First-principles data

crystal  symmetry  case  functional  theoretical widest gap near the Fermi level [eV]  theoretical gap between filled and empty levels [eV]  experimental value
rhombohedral CdHg2Zn2S5 (cadmium mercury zinc sulfide)  #160  Bi replacing Cd, site fraction 1/4  GGA-PBEsol  0.248  0.000  -
InS  Pnnm  Ge substituting for In, 1 in 16  r2SCAN meta-GGA  0.929  0.000  undoped InS (β, orthorhombic, Pnnm): band gap 2.07 eV (indirect)
Be2BO3F  R-3c  H substituting for O, 1 in 18  r2SCAN+D3(BJ)  3.211  1.819  -
ilmenite-type CaSnO3  -  S replacing O, site fraction 1/24  evGW0@PBEsol  4.583  4.583  undoped CaSnO3 (R-3): band gap 4.4 eV (powder, optical absorption)